Simulation summary

[HSEsol] InGa2Al3Te6, neutral vacancy on the Ga sublattice in a sheet, supercell size: 36 atoms: calculated widest gap near the Fermi level = 2.098 eV, calculated gap between filled and empty levels = 0.218 eV, net spin moment of the cell = 1 μB, largest spin moment on one atom = 0.220 μB
[r2SCAN+rVV10] Sc2AlInGa2N6 (C2, No. 5) (remark: doubtful: it includes the strain energy of another functional's geometry): energy of mixing from Sc2AlIn3N6 and Sc2AlGa3N6 in the C2/m structure = 25.73 meV/atom
[PBEsol] MnNi2, (110) film, about 8 Å thick, with Fe for the outermost Ni: density of states within about 0.2 eV of the Fermi level = 1.100 states/eV per atom, spin polarisation near the Fermi level = -51.21 %, largest spin moment on one atom = 3.671 μB
[HSE06@PBE] Ge2SSe (Pmn2_1, No. 31), neutral interstitial Ge, supercell size: 32 atoms: calculated widest gap near the Fermi level = 0.634 eV, calculated gap between filled and empty levels = 0.634 eV; vs measured: undoped Ge2SSe (alloy, Pnma): band gap = 1.38 eV (polarised absorption and photoreflectance)
[PBE+D3(BJ)] ZrTiS6 (Pm, No. 6): shear modulus (Hill average) = 26.43 GPa, Young's modulus (Hill average) = 66.08 GPa, energy of mixing from TiS3 and ZrS3 in the P21/m structure = 16.71 meV/atom, Poisson's ratio (Hill average) = 0.250
[PBEsol] tantalum tetratelluride (TaTe4) (P4/mcc, No. 124), (100) face, 13.0 Å thick film: work function = 4.80 eV
[PBE+D4] NiAs-type magnesium telluride (10-10) surface (P6_3/mmc, No. 194), 18.1 Å thick film: surface energy = 0.65 J/m²
[MACE-MPA-0 (machine-learned potential)] Sc3BiO4Se2 (Amm2, No. 38): volume = 16.1 Å³ per atom
[PBEsol] zirconium cobalt hydride (ZrCoH3) (Cmcm, No. 63), (010) face, 20.6 Å thick film: work function = 4.81 eV
[optB86b-vdW] CoAg (P-6m2, No. 187): magnetic moment = 0.82 μB per atom
[HSE06@PBE] HfZrSi2O8 (Pm, No. 6): calculated band gap = 6.27 eV
[LDA] TiSnSe (11-20) surface (P3m1, No. 156), 5.0 Å thick film (remark: doubtful: it includes the strain energy of another functional's geometry): surface energy = 0.91 J/m²
[Stillinger-Weber (force field)] Zn3SSeTe (P3m1, No. 156): bulk modulus = 91 GPa
[MACE-MPA-0 (machine-learned potential)] IrCoGe2 (001) surface (P2_1, No. 4), 4.8 Å thick film: surface energy = 1.08 J/m²
[PBE] Al4AsPSb2 (Cm, No. 8): hole mass (harmonic mean over directions) = 0.215 m_e, shear modulus (Hill average) = 34.90 GPa, Young's modulus (Hill average) = 87.73 GPa, highest zone-centre vibration of the computed cell = 390.3 cm⁻¹, energy of mixing from Al2AsSb and Al2PSb in the Cm structure = 1.813 meV/atom
[PBEsol] C11b Cr2Al (110) surface (I4/mmm, No. 139), 4.1 Å thick film (remark: doubtful): work function = 4.86 eV